Simulation summary

CdGePAs [R3m] by DFT-LDA => density of states within about 0.4 eV of the Fermi level 0.357 states/eV per atom
Ga4P3N [P-43m] by optB88-vdW => density of states within about 0.4 eV of the Fermi level 0.042 states/eV per atom, energy of mixing from GaN and GaP in the F-43m structure 147.3 meV/atom
SrScB4C4 [P4/m], scandium-site niobium (NbSc), 1/4 substitution by optB88-vdW => density of states within about 0.4 eV of the Fermi level 0.105 states/eV per atom
TiMoAl6 [C2/m], neutral molybdenum antisite on the aluminum site (MoAl) (next to 8 Al, 1 Mo and 3 Ti), supercell of 24 atoms by DFT (PBEsol) => density of states within about 0.4 eV of the Fermi level 0.456 states/eV per atom
TiMo7N8 [P3m1], nitrogen-site phosphorus (PN) (site 2 of 4), 1/16 substitution by DFT (PBE) => density of states within about 0.4 eV of the Fermi level 0.458 states/eV per atom
AlIn3PAs2Sb [Amm2] by DFT (PBEsol) => density of states within about 0.4 eV of the Fermi level 0.460 states/eV per atom, energy of mixing from In4PAs2Sb and Al4PAs2Sb in the Cmmm structure 12.53 meV/atom
TaCo2 [Fd-3m], cobalt-site nickel (NiCo), 1/16 substitution by r2SCAN+rVV10 => density of states within about 0.4 eV of the Fermi level 1.095 states/eV per atom, spin polarisation near the Fermi level -3.83 %, largest spin moment on one atom 1.402 μB
LaRu2P2 [I4/mmm], neutral P-on-Ru antisite, 25-atom cell by DFT (PBE) => density of states within about 0.4 eV of the Fermi level 0.491 states/eV per atom
Ni [R-3m], under +1.6% of biaxial strain in the (111) plane by PW91 => density of states within about 0.4 eV of the Fermi level 1.600 states/eV per atom, spin polarisation near the Fermi level -66.50 %, largest spin moment on one atom 0.645 μB [observed: unstrained Ni (Fm-3m): ordered moment 0.6 μB (for Ni, reduced to saturation at 0 K)]
Hf4C3N [Pm-3m], neutral Hf vacancy (next to 4 C and 2 N), 32-atom cell by DFT (PBEsol) => density of states within about 0.4 eV of the Fermi level 0.183 states/eV per atom
cubic ReO3, rhenium-site tantalum (TaRe), doped with 25% tantalum by optB88-vdW (remark: doubtful) => density of states within about 0.4 eV of the Fermi level 0.187 states/eV per atom
dhcp Al [P63/mmc], neutral nitrogen interstitial (N_{i}), supercell of 48 atoms by DFT (PBE) => density of states within about 0.4 eV of the Fermi level 0.387 states/eV per atom